According to DFT (PBEsol), HfMoO5 (space group Cm) has a V/N of 14.0 Å³/atom.
At the DFT (PBEsol) level, 1T-NiTe2 (space group P-3m1) shows a V/N of 21.8 Å³/atom. Experimentally, it has a volume of 22.94 Å³/atom (diffraction).
At the SevenNet-0 (machine-learned potential) level, ScTi3N4 (space group Pm-3m) shows a V/N of 10.0 Å³/atom.
At the DFT (PBE) level, CsLiTeO4 (space group I-4) shows a V/N of 21.4 Å³/atom.